Formula, Space group, System, expt., Theory, Result
Sb₂Te₂Se, Immm, -, "Sb2Te2Se (R-3m): band gap 0.34 eV (296 K, optical transmission)", vdW-DF-cx, calculated E_gap 0.00 eV
Sc2SbBi, P63/mmc, -, -, PBEsol, softest optical mode frequency at q = 0 (negative if unstable) 57.94 1/cm
MgLa₂TlN, P4/mmm, -, -, r²SCAN, volume per atom 23.9 Å³/atom
L12 FePd₃, -, at 5 GPa, "FePd3 (Cu3Au type, Pm-3m) at ambient pressure: saturation moment per atom 1 μB (approximate value)", r²SCAN+SOC, net magnetization 1.10 μB per atom